DFT results

We ran DFT (PBEsol) on HgIn3 in R-3m, no. 166 and found that its Allen–Dynes logarithmic average frequency is 4.0 meV, its London penetration depth λL in the clean limit is 31 nm, its clean-limit coherence length is 165 nm, its Fermi-surface variation of the superconducting energy gap Δ is 23 % and its λ⟨ω²⟩ is 53 meV².
We ran r2SCAN meta-GGA on ZnZr3 in I4/mmm, no. 139 and found that its crystallographic density Dx is 6.85 g/cm3, its E_hull (compound itself excluded from the hull) is 45 meV/atom, its cohesive energy Ec is 4.75 eV per atom and its total DOS at the Fermi energy is 0.53 per eV per atom.
When K2PtTe2 in Immm, no. 71 is calculated with r2SCAN+rVV10 (remark: without LO-TO splitting), the highest Γ-point phonon frequency is 181 cm^-1.
When IrLi2 in P6/mmm, no. 191 is calculated with r2SCAN meta-GGA, the r2SCAN square-wire resistivity ρ (w = 8 nm, T = 300 K) is 2.1 uOhm cm.
When B2Co2La in I4/mmm, no. 139 is calculated with r2SCAN meta-GGA, the r2SCAN electron-phonon resistivity at 300 K in the lowest-resistivity direction is 19.00 uOhm cm, the ρ_max/ρ_min over crystal directions in r2SCAN is 1.39, the r2SCAN electron-phonon resistivity at 77 K in the Ziman approximation is 2.92 uOhm cm, the temperature coefficient of the phonon-limited resistivity at 300 K in r2SCAN is 0.42 % per K, the electron momentum relaxation time at 300 K (Drude model) is 14.4 fs and the ħω_p (r²SCAN) is 3.82 eV.
We ran r2SCAN meta-GGA on BDy3O9W in P63, no. 173 and found that its high-frequency relative permittivity is 4.12, its min. optical phonon freq. (Γ point) is 92 cm^-1 and its maximum zone-center phonon frequency with LO-TO splitting is 1384 cm^-1.
We ran phonons alone in r2SCAN, at 300 K on GeNi2Ra in P63/mmc, no. 194 and found that its r2SCAN electron mean free path at 300 K is 5.2 nm.
We ran r2SCAN meta-GGA on calcium squarate in C2/m, no. 12 (gap: HSE06, wavelength: 589, thickness: 500) and found that its calculated Kane energy parameter of the lowest vertical band-to-band transition is 0.00 eV.
We ran r2SCAN meta-GGA on gallium sesquioxide in Cc, no. 9 and found that its volume is 13.5 A^3/atom. Experimentally, Ga2O3 (C2/m) has a volume of 10.44 Å³/atom (273 K, diffraction).
When disodium trithiocarbonate in P-62m, no. 189 is calculated with r2SCAN meta-GGA, the E_form is -0.55 eV per atom.
We ran phonons alone in r2SCAN, at 300 K on L12 Rh3Th and found that its electron MFP at 300 K is 7.2 nm.
We ran DFT (PBEsol) on CSbTi2 in P63/mmc, no. 194 and found that its magnetic moment per atom is 0.00 μB per atom.